{"compound": "w-boron nitride (10-10) surface", "system": "film thickness 6.6 Å", "method": "optB88-vdW", "ionization potential [eV]": 5.94}
{"compound": "Mn3Ir", "space_group": "P63/mmc", "system": "(10-10) surface, 13.4 Å film", "method": "PBE", "remark": "doubtful", "density of states within about 0.2 eV of the Fermi level [states/eV per atom]": 1.027}
{"compound": "rhombohedral ZrTaC2 (11-20) surface", "space_group": "#166", "system": "film thickness 8.0 Å", "method": "PBE", "density of states within about 0.2 eV of the Fermi level [states/eV per atom]": 0.287}
{"compound": "rhombohedral GeBiSbSe4", "space_group": "#160", "method": "rev-vdW-DF2", "remark": "doubtful: the gap is so narrow that the bands may be inverted", "hole mass (harmonic mean over directions) [m_e]": 0.246}
{"compound": "beta-GaAlO3", "system": "substitutional Mg on the Ga site, Mg doping level: 25%", "method": "PBE", "net spin moment of the cell [μB]": 1, "largest spin moment on one atom [μB]": 0.158}
{"compound": "rhombohedral Si7P", "space_group": "#166", "system": "widely separated impurity pair", "method": "r2SCAN", "interaction energy of the pair (negative for attraction) [eV]": 0.028}
{"compound": "Na6B2Se5S", "space_group": "P1", "method": "r²SCAN+D3(BJ)", "hole mass (harmonic mean over directions) [m_e]": 1.488, "energy of mixing from Na3BS3 and Na3BSe3 in the C2/c structure [meV/atom]": 1.471}
{"compound": "tetragonal iridium oxide", "space_group": "#136", "system": "substitutional Sn on the Ir site, 1 out of 8", "method": "PBEsol", "lattice constant a [Å]": 4.519, "lattice constant c [Å]": 3.178, "mean distance from the doped site to its 6 nearest neighbours [Å]": 2.042, "change in volume per atom [%]": 1.947}
{"compound": "TiAl", "space_group": "P-6m2", "system": "Si substituting for Al, 1 in 18", "method": "r2SCAN", "density of states within about 0.4 eV of the Fermi level [states/eV per atom]": 0.969}
{"compound": "tetragonal YFe2Si2 (100) surface", "space_group": "#139", "system": "film thickness 3.9 Å", "method": "PBEsol", "remark": "doubtful", "mean distance to the nearest neighbour [Å]": 2.347, "distance between the film's outermost nuclei [Å]": 2.651, "shortest distance between two atoms [Å]": 2.277}
{"compound": "CuPt-type InGaAs2", "system": "substitutional Si on the Ga site, 1 out of 7", "method": "PBE", "lattice constant a [Å]": 4.234, "lattice constant c [Å]": 20.73, "mean distance from the doped site to its 4 nearest neighbours [Å]": 2.467, "change in volume per atom [%]": 0.412}
{"compound": "monoclinic Na2AlInSi4O12", "space_group": "#5", "method": "r2SCAN", "remark": "doubtful: it includes the strain energy of another functional's geometry", "energy of mixing from NaInSi2O6 and NaAlSi2O6 in the C2/c structure [meV/atom]": 10.70}
{"compound": "TiO2(B)", "space_group": "C2/m", "measured": "a = 12.179, b = 3.741, c = 6.525 Å (powder, diffraction, on the paper's own axes), density = 3.73 g/cm³ (TiO2(B), monoclinic)", "method": "LDA", "lattice constant a [Å]": 12.06, "lattice constant b [Å]": 3.698, "lattice constant c [Å]": 6.472, "density [g/cm³]": 3.842, "mean distance to the nearest neighbour [Å]": 1.836, "β of the conventional cell [°]": 107.0}
{"compound": "In2GaAlO6", "space_group": "R3", "system": "neutral Al vacancy, 40-atom cell", "method": "PBEsol", "theoretical widest gap near the Fermi level [eV]": 2.109, "theoretical gap between filled and empty levels [eV]": 0.000}
{"compound": "barium monosilicide", "system": "(100) thin film, about 7 Å thick, with calcium in place of the outermost barium", "method": "PBEsol", "density of states within about 0.2 eV of the Fermi level [states/eV per atom]": 0.639}
{"compound": "orthorhombic platinum silicide", "space_group": "#62", "measured": "a = 5.61, b = 3.6, c = 5.95 Å (powder, X-ray diffraction, on the paper's own axes), density = 12.394 g/cm³ (MnP type, X-ray density)", "method": "PBEsol", "lattice constant a [Å]": 5.585, "lattice constant b [Å]": 3.607, "lattice constant c [Å]": 5.913, "density [g/cm³]": 12.44, "mean distance to the nearest neighbour [Å]": 2.422, "shortest distance between two atoms [Å]": 2.422}
{"compound": "η2-AlCu", "space_group": "#12", "method": "PBEsol", "lattice constant a [Å]": 11.96, "lattice constant b [Å]": 4.054, "lattice constant c [Å]": 6.829}
{"compound": "Cd2ZnSeTe2", "space_group": "Imm2", "method": "PET-OMAD-S (machine-learned potential)", "highest zone-centre vibration of the computed cell [cm⁻¹]": 184.4}
{"compound": "tetragonal Al2SbAs", "space_group": "#115", "method": "rSCAN", "remark": "doubtful: it includes the strain energy of another functional's geometry", "energy of mixing from AlSb and AlAs in the F-43m structure [meV/atom]": 38.02}
{"compound": "tetragonal ZrOSe (100) surface", "space_group": "#129", "system": "film thickness 3.6 Å", "method": "HSE06@PBE", "electron affinity [eV]": 3.70}
{"compound": "chalcopyrite BeSiN2", "space_group": "I-42d", "system": "(110) surface, 7.2 Å film", "method": "RPBE", "ionization potential [eV]": 5.91}
{"compound": "BiSbTe3", "system": "neutral Bi-on-Te antisite defect (next to 3 Bi and 3 Sb) in a sheet, 20-site supercell", "method": "PBE", "height between the outermost atoms [Å]": 7.545, "mean outward shift of the defect site's first shell of neighbours [Å]": -0.018, "largest shift of a host atom [Å]": 0.089}
{"compound": "FeB-type TiSi", "space_group": "Pnma", "system": "(010) surface, 7.3 Å film", "method": "PBE", "mean distance to the nearest neighbour [Å]": 2.455, "distance between the film's outermost nuclei [Å]": 5.680, "shortest distance between two atoms [Å]": 2.367}
{"compound": "fluorite-type LuH2", "space_group": "Fm-3m", "system": "(110) surface, 7.0 Å film", "method": "r2SCAN", "work function [eV]": 1.73}
{"compound": "monoclinic arsenic triselenide", "space_group": "#12", "system": "2D form, 2L", "method": "RPBE+D3", "electron affinity [eV]": 4.26}
{"compound": "breithauptite (nickel antimonide)", "space_group": "#194", "measured": "volume = 17.28 Å³/atom (diffraction)", "method": "PET-OMat-S (machine-learned potential)", "volume [Å³ per atom]": 17.5}
{"compound": "rhombohedral MgBi2TiO6 (11-20) surface", "space_group": "#148", "system": "film thickness 8.5 Å", "method": "PBEsol", "surface energy [J/m²]": 0.97}
{"compound": "orthorhombic molybdenum diphosphide (010) surface", "space_group": "#36", "system": "film thickness 11.1 Å", "method": "PBEsol", "surface energy [J/m²]": 1.58}
{"compound": "hexagonal LaAgCu (11-20) surface", "space_group": "#187", "system": "film thickness 11.5 Å", "method": "PBE", "mean distance to the nearest neighbour [Å]": 2.808, "distance between the film's outermost nuclei [Å]": 9.345, "shortest distance between two atoms [Å]": 2.607}
{"compound": "MgPb", "system": "(100) thin film, slab thickness of about 11 Å, indexed in the ordered cell, Mg atoms nearest the surface replaced with Li", "method": "LDA", "density of states within about 0.2 eV of the Fermi level [states/eV per atom]": 0.534}
{"compound": "orthorhombic lanthanum dititanate", "space_group": "#36", "system": "neutral O self-interstitial, 44-site supercell", "method": "PBEsol", "largest shift of a host atom [Å]": 0.815}
{"compound": "SiGe3O8", "space_group": "C2", "method": "PBEsol", "formation energy [eV per atom]": -1.99}